## CuInO2 (P4mm), under 6 GPa pressure
PBE results
computed band gap Eg: 0.00 eV

## zinc-blende ZnS (F-43m), at 4 GPa
HSE06@PBE results
computed band gap Eg: 3.42 eV
lab value: ZnS (sphalerite, F-43m) at ambient pressure: band gap 3.6 eV (at Γ)

## CdSiO3 (R-3), under 2 GPa pressure
HSE06 results
computed band gap Eg: 4.01 eV
lab value: CdSiO3 (P21/c) at ambient pressure: band gap 5.1 eV (powder, 10 K, synchrotron UV-VUV luminescence excitation edge)

## ordered LiCl0.75Br0.25 (R-3m), under 2 GPa pressure
HSE06 results
computed band gap Eg: 6.55 eV